Simulation summary

PBE force theorem, mean field predicts that L12 MnPd3 (transition: Curie) has a mean-field T_C from force-theorem exchange parameters of 273 K.
r2SCAN+U gives Ni3TeO6 [P1] a ρ_calc of 6.25 g/cc and a ΔE vs. competing phases of 31 meV/atom.
BEEF-vdW against the same mixture gives Ca2Zr3O8 [Pm] (compare: mixture) a reaction energy for formation from competing phases with the BEEF-vdW functional of 36 meV/atom.
DFT (r2SCAN) predicts that Cs4NiAl3O8 [P-4, #81] has an average volume per atom of 17.1 A^3/atom.
hybrid DFT (HSE06) gives Rb3GaP2 [Immm, #71] a theoretical VBM–CBM gap of 1.40 eV.
DFT (PBE) predicts that La3SnN [Pm-3m] has an average volume per atom of 26.8 A^3/atom.
r2SCAN+rVV10 gives Au4HgPbP4 [P21/m, #11] an average volume per atom of 20.6 A^3/atom.
PBEsol, fully quasi-harmonic gives CaMg9O10 [Pmmm] a direction-averaged CLTE (PBEsol, full QHA, T = 300 K) of 12.9 ppm/K.
PBEsol+DMFT at 600 K gives YMnFeO4 [C2/m] (double counting: following, kelvin: 600) a magnetic-ion share of the DMFT DOS at the gap edge where that share is smaller (0 if gapless or if a wide band sets the gap) of 28 %.
DFT (r2SCAN) gives Lu2BeO4 [Pnma, #62] an average volume per atom of 12.3 A^3/atom.
DFT (r2SCAN) gives Gd3Os [Pnma, #62] an average volume per atom of 27.4 A^3/atom.
hybrid DFT (HSE06) predicts that wurtzite-stannite Li2CdGeS4 has a theoretical smallest valence-to-conduction band separation at the same k-point of 3.46 eV, a ρ_calc of 3.18 g/cc and a ΔE vs. competing phases of -11 meV/atom. As measured, Li2CdGeS4 (Pmn21) has an optical gap of 3.1 eV (at an unstated temperature, by diffuse reflectance).
DFT (r2SCAN) predicts that Cs2NaTiF6 [Fm-3m, #225] has a ρ_calc of 4.45 g/cc, a ΔE vs. competing phases of -50 meV/atom and a cohesive energy of 4.59 eV atom⁻¹.
r2SCAN+U predicts that CaLaFeO4 [I4mm, #107] has a ρ_calc of 5.43 g/cc and a ΔE vs. competing phases of 61 meV/atom.
r2SCAN+rVV10 gives Mn2Cu5GeAs2 [I4/mmm, #139] an average volume per atom of 13.7 A^3/atom.
r2SCAN+U+rVV10 predicts that VI2 [Fd-3m, #227] has an average volume per atom of 32.5 A^3/atom.
DFT (r2SCAN) gives KCrBr3 [P21/c] an average volume per atom of 29.2 A^3/atom.
DFT (r2SCAN) predicts that lambda-Ta2O5 has a ρ_calc of 8.51 g/cc, a ΔE vs. competing phases of 22 meV/atom and a cohesive energy of 7.37 eV atom⁻¹. In the lab, Ta2O5 (rhombic) shows a cohesive energy of 7.1745 eV per atom (0 K). In the lab, Ta2O5 (α, tetragonal) shows a density of 8.53 g/cm³ (X-ray).
r2SCAN+rVV10 gives Ag2PbGeSe4 [I222, #23] a ρ_calc of 6.79 g/cc, a ΔE vs. competing phases of 21 meV/atom and a cohesive energy of 3.36 eV atom⁻¹.
DFT (PBE) gives GeTa4Te4 [Ibam, #72] a magnetic moment per atom of 0.00 μ_B/atom.
hybrid DFT (HSE06) predicts that LuHO [F-43m] has a theoretical VBM–CBM gap of 5.03 eV.
r2SCAN+rVV10 gives LiLuTe2 [P-3m1, #164] a ρ_calc of 6.62 g/cc, a ΔE vs. competing phases of -47 meV/atom and a cohesive energy of 4.24 eV atom⁻¹.
r2SCAN+U predicts that NaWF6 [C2/m, #12] (element: K) has a theoretical E_g after K filling of 2.25 eV.
DFT (r2SCAN) predicts that Hf2Ni2IrPt3 [Cmmm, #65] has a ΔE_f of -0.91 eV atom⁻¹.